DFT results

According to PET-OMat-S (machine-learned potential), InAl3SbAs3 (P3m1) has a bulk elastic modulus of 55 GPa.
At the MACE-MPA-0 (machine-learned potential) level, Mn2Hg2SeTe3 (P3m1) shows a lowest Γ-point phonon frequency excluding acoustic modes (imaginary reported as negative) of 23.63 cm^-1.
At the SCAN level, CsAlAsH (P3m1) shows a calculated electronic band gap of 2.34 eV.
At the r²SCAN+D3(BJ) level, orthorhombic ZrSe3 (Cmcm) (-3% biaxial strain parallel to (010), zero out-of-plane strain) shows a mean density of states in a window of roughly ±0.2 eV centred on EF of 0.068 states/eV per atom, an E_strain of 20.34 meV atom⁻¹ and a mean in-plane normal stress in the tension-positive convention of -4.443 GPa.
At the DFT-PBEsol level, orthorhombic Cd4S3Se (Pmc2_1) shows a volume per atom of 25.6 Å3/atom.
At the DFT-PBEsol level, Sn3SeTe2 (I4/mmm) (at 1 GPa) shows a volume per atom of 29.0 Å3/atom.
According to DFT (LDA), Sn5Ge2C3 (R3m) has a mean density of states in a window of roughly ±0.2 eV centred on EF of 0.213 states/eV per atom.
According to DFT-r2SCAN, monoclinic Ti2La2O7 (C2/m) has a unit-cell edge length a of 7.475 Å, a lattice parameter b of 9.589 Å, a cell length c of 5.164 Å, a density of 4.441 g/cm³, a ⟨dNN⟩ of 1.926 Å and a β angle of the conventional unit cell of 101.2 deg. In experiments on Ti2La2O7 (P21), the density is 5.6 g/cm³.
According to DFT-PBEsol, orthorhombic In8P7As (Fmm2) has a directionally averaged hole effective mass (harmonic mean) of 0.091 mₑ.
According to MACE-MPA-0 (machine-learned potential), orthorhombic In2ZnPdIr2Ti3 (Amm2) (remark: without LO-TO splitting) has a highest-frequency Γ mode without LO–TO splitting of 251 cm^-1.
According to DFT-r2SCAN, trigonal SiSn (P3m1) has a calculated Eg^dir of 0.628 eV.
At the DFT-r2SCAN level, tetragonal Zn5SeTe4 (I-4) shows a heat of formation of -0.61 eV per atom.
According to r²SCAN+rVV10, rhombohedral PbHfSn2O6 (R3) has a volume per atom of 17.4 Å3/atom.
According to PET-OMat-S (machine-learned potential), tetragonal Zn2Ca2Sr3Ba5 (I4mm) (I4mm configuration, 53% heteroatomic pairs) has a volume per atom of 47.8 Å3/atom.
According to N12, Ga3AlAs3Sb (R3m) (+2.4% biaxial strain in the (0001) plane) has a volume per atom of 24.8 Å3/atom.
According to DFT-PBEsol, rhombohedral Ag4Sc4Te7Se (R3m) has an average electron effective mass of 0.50 mₑ.
At the DFT-r2SCAN level, tetragonal FeMo2B2 (P4/mbm) (+1.6% equibiaxial strain in (110)) shows an εzz (z normal to the (110) plane) of -0.986 %.
According to DFT-r2SCAN, half-Heusler CuMgSb has a unit-cell edge length a of 6.187 Å, a density of 5.879 g/cm³, a ⟨dNN⟩ of 2.679 Å, a minimum first-shell coordination distance d_min of Sb of 2.679 Å and a d_max from Sb to its first coordination shell of 2.679 Å. In experiments on it, a = 6.15 Å.
At the DFT-r2SCAN level, CuCNS (P63mc) shows a volume per atom of 16.9 Å3/atom. In experiments on CuCNS (Pbca), the volume is 16.53 Å³/atom (diffraction).
At the SevenNet-0 (machine-learned potential) level, triclinic MnCuO2 (P-1) (+2% biaxial strain parallel to (001), zero out-of-plane strain) shows an E_strain of 5.173 meV atom⁻¹ and a mean in-plane normal stress in the tension-positive convention of 3.217 GPa.
According to DFT-r2SCAN, cubic Zn7Ta (Fm-3m) (-1.5% uniaxial deformation along [111]) has a mean density of states in a window of roughly ±0.2 eV centred on EF of 0.248 states/eV per atom and a uniaxial normal stress (compression negative) of -2.519 GPa.
According to DFT-HSE06, hexagonal Al3Co6Y2B (P-6m2) (-3% [0001] uniaxial strain, lateral dimensions fixed) (remark: doubtful) has a net spin moment of 0.68 μB per atom.
At the DFT-PBEsol level, monoclinic Al2Na2As3 (P2_1/c) (+1.2% equibiaxial strain in (010)) shows an E_strain of 1.474 meV atom⁻¹ and a mean in-plane normal stress in the tension-positive convention of 0.869 GPa.
At the N12-SX level, orthorhombic Cu2GeSe3 (Cmc2_1) shows a calculated electronic band gap of 0.87 eV. In the lab, Cu2GeSe3 (diamond type) shows a band gap of 0.8 eV.
At the r²SCAN+rVV10 level, Cr3B4 (Immm) shows a calculated electronic band gap of 0.00 eV. As measured, it has a band gap of 0 eV (metallic, no gap).
According to r²SCAN+SOC, monoclinic Ti3ZrS8 (P2/m) (remark: doubtful: it includes the strain energy of another functional's geometry) has a total energy with respect to the R-3m-ordered phase of 2.795 meV atom⁻¹.
At the r²SCAN+D3(BJ)-ATM level, Sc3TiSn2N2 (P3m1) (+1.6% biaxial strain in the (0001) plane, other dimensions held) shows a mean density of states in a window of roughly ±0.2 eV centred on EF of 0.402 states/eV per atom, an E_strain of 7.989 meV atom⁻¹ and a mean in-plane normal stress in the tension-positive convention of 4.773 GPa.
At the PET-OMat-S+D3(BJ) (machine-learned potential) level, 84R-SiC shows a heat of formation of -0.31 eV per atom. In the lab, SiC (F-43m) shows a formation enthalpy of -73.1 kJ/mol (give or take 0.033, at 298 K).
At the SOGGA level, SrLi2Ni (Cmcm) shows a calculated electronic band gap of 0.00 eV.
According to DFT-HSE06, tetragonal CdPb3Se4 (P4/mmm) (P4/mmm ordered phase) has a calculated electronic band gap of 0.38 eV.
According to PET-OMat-S+D3(BJ) (machine-learned potential), rhombohedral In4HgAs4Se (R3m) has a Voigt–Reuss–Hill shear modulus of 22.45 GPa, a Young's modulus (Voigt–Reuss–Hill average) of 58.91 GPa, a stiffness matrix element C11 of 86.87 GPa, a stiffness matrix element C12 of 36.28 GPa, a stiffness matrix element C13 of 32.13 GPa and a stiffness matrix element C33 of 95.83 GPa.
At the DFT-PBEsol level, orthorhombic PdMo5 (Cmmm) (using the Nb5Pd cell parameters) shows a mean density of states in a window of roughly ±0.2 eV centred on EF of 1.050 states/eV per atom.